DFT results

crystal	space group	case	lab value	theory	remark	result
InGeP	P63mc	-	-	DFT (LDA)	-	DOS near E_F (about ±0.2 eV) 0.412 states/eV per atom
Mg3Sn5	Pmmm	-	-	r2SCAN+rVV10	doubtful	DOS near E_F (about ±0.2 eV) 0.430 states/eV per atom
TaNbPd	P4/nmm	-	-	DFT-HSE06	-	DOS near E_F (about ±0.2 eV) 0.569 states/eV per atom
CdSnBi2	Fm-3m	at a pressure of 6 GPa	-	MS-PBEl	-	DOS near E_F (about ±0.2 eV) 0.543 states/eV per atom; Fermi-surface average of v_F 9.396 10⁵ m/s
CoAu2AgIn2	R3m	at the lattice parameters of PdAu2AgIn2	-	r2SCAN+rVV10	-	DOS near E_F (about ±0.2 eV) 0.575 states/eV per atom; electron spin polarization in an energy window around E_F -43.10 %; largest single-site spin moment (m_max) 2.099 μ_B
RuCo8	I4/mmm	at the lattice parameters of RuIr8	-	DFT-r2SCAN	-	DOS near E_F (about ±0.2 eV) 0.859 states/eV per atom; electron spin polarization in an energy window around E_F -64.56 %; largest single-site spin moment (m_max) 2.098 μ_B
YSe	Fm-3m	on the lattice of YPo	-	DFT (LDA)	-	DOS near E_F (about ±0.2 eV) 0.716 states/eV per atom; Fermi-surface average of v_F 6.322 10⁵ m/s
NiAg5In4	C2/m	-	-	optB88-vdW	-	DOS near E_F (about ±0.2 eV) 0.436 states/eV per atom
ordered Ga1.5Al0.5NAs	Pm	-	-	DFT-PBEsol	-	DOS near E_F (about ±0.2 eV) 0.052 states/eV per atom
Ti2FeCoSb2	R3m	-	-	MS2	-	DOS near E_F (about ±0.2 eV) 0.422 states/eV per atom; electron spin polarization in an energy window around E_F -96.43 %; largest single-site spin moment (m_max) 1.438 μ_B
InGe2Te3	Immm	-1.5% biaxial strain in the (001) plane	-	rMS-RPBEl	-	DOS near E_F (about ±0.2 eV) 0.282 states/eV per atom
La3S4	R-3m	-	-	optPBE-vdW	-	DOS near E_F (about ±0.2 eV) 0.363 states/eV per atom
MnCo2Al	Fm-3m	(110) in-plane biaxial strain of +0.8%	-	DFT-r2SCAN	-	DOS near E_F (about ±0.2 eV) 0.544 states/eV per atom; Fermi-surface average of v_F 1.789 10⁵ m/s; electron spin polarization in an energy window around E_F 38.61 %; largest single-site spin moment (m_max) 2.794 μ_B
MnPt7	Cmmm	ε_biax = +1.5% in the (001) plane, all other strains zero	-	DFT-PBEsol	-	DOS near E_F (about ±0.2 eV) 1.248 states/eV per atom; electron spin polarization in an energy window around E_F 19.80 %; largest single-site spin moment (m_max) 3.704 μ_B; strain energy per atom 10.89 meV atom⁻¹; mean in-plane normal stress in the tension-positive convention 7.719 GPa
Ti4CrPt3	P4/mmm	-	-	MVS	-	DOS near E_F (about ±0.2 eV) 0.995 states/eV per atom
RuFe3Cd4	P4/mmm	-	-	PBEsol+SOC	-	DOS near E_F (about ±0.2 eV) 0.839 states/eV per atom; largest single-site spin moment (m_max) 2.599 μ_B; largest single-atom μ_orb (magnitude) 0.136 μ_B
Nb3Si2	P4/mbm	(100) in-plane biaxial strain of +1.6%	-	WC	-	DOS near E_F (about ±0.2 eV) 0.687 states/eV per atom
AgZn5	Cmmm	-	-	DFT-r2SCAN	-	DOS near E_F (about ±0.2 eV) 0.275 states/eV per atom
Nb2Mn	I4/mmm	-	-	rMS-RPBEl	-	DOS near E_F (about ±0.2 eV) 0.508 states/eV per atom; Fermi-surface average of v_F 5.834 10⁵ m/s
YZnPb2	P4/nmm	-	-	DFT-PBEsol	-	DOS near E_F (about ±0.2 eV) 0.466 states/eV per atom
Zn4BiSe2Cl	I4/mmm	-	-	SCAN+rVV10	-	DOS near E_F (about ±0.2 eV) 0.305 states/eV per atom
CrB	Cmcm	-	-	r2SCAN+rVV10	-	DOS near E_F (about ±0.2 eV) 0.599 states/eV per atom; Fermi-surface average of v_F 3.634 10⁵ m/s
In2Cu3SnSb3	Cm	-1.5% uniaxial strain along [010]	-	vdW-DF-cx	doubtful	DOS near E_F (about ±0.2 eV) 0.456 states/eV per atom
PdNb2Te6	C2/m	uniaxially strained by -1.5% along [010]	-	DFT-r2SCAN	-	DOS near E_F (about ±0.2 eV) 0.246 states/eV per atom
Mn2O3	R-3	-	Mn2O3 (Pbca): ordered moment 3.1 μB (for Mn, 2 K, neutron powder diffraction)	DFT-r2SCAN	-	DOS near E_F (about ±0.2 eV) 0.752 states/eV per atom; largest single-site spin moment (m_max) 3.109 μ_B
Ni5Co2Sn	I4/mmm	at a pressure of 10 GPa	-	DFT (LDA)	-	DOS near E_F (about ±0.2 eV) 1.019 states/eV per atom; electron spin polarization in an energy window around E_F -53.71 %; largest single-site spin moment (m_max) 1.477 μ_B
HfAgSi2	P4/nmm	-	-	DFT-HSE06	-	DOS near E_F (about ±0.2 eV) 0.375 states/eV per atom; polycrystalline shear modulus in the Voigt-Reuss-Hill approximation 76.04 GPa; polycrystalline Young's modulus (Hill) 190.7 GPa; stiffness matrix element C11 223.6 GPa; stiffness matrix element C12 116.2 GPa; stiffness matrix element C13 80.77 GPa
Ta2MnFeIr2Al2	P-4m2	-	-	MS0	-	DOS near E_F (about ±0.2 eV) 0.170 states/eV per atom; electron spin polarization in an energy window around E_F 89.45 %; largest single-site spin moment (m_max) 1.321 μ_B
Au4Ag2Cd3	C2/m	-	-	HSE12s	-	DOS near E_F (about ±0.2 eV) 0.240 states/eV per atom
Ta3Pd2	I4/mmm	(100) in-plane biaxial strain of +3%	-	v2-sregTM	-	DOS near E_F (about ±0.2 eV) 0.717 states/eV per atom
SiC	P-4m2	+1% biaxial strain in the (001) plane	-	DFT-r2SCAN	-	DOS near E_F (about ±0.2 eV) 0.257 states/eV per atom; strain energy per atom 1.486 meV atom⁻¹; mean in-plane normal stress in the tension-positive convention 2.069 GPa
ordered Mg0.5Cd0.5CoTe2	I-4m2	-	-	BEEF-vdW	-	DOS near E_F (about ±0.2 eV) 0.596 states/eV per atom; electron spin polarization in an energy window around E_F -12.09 %; largest single-site spin moment (m_max) 1.169 μ_B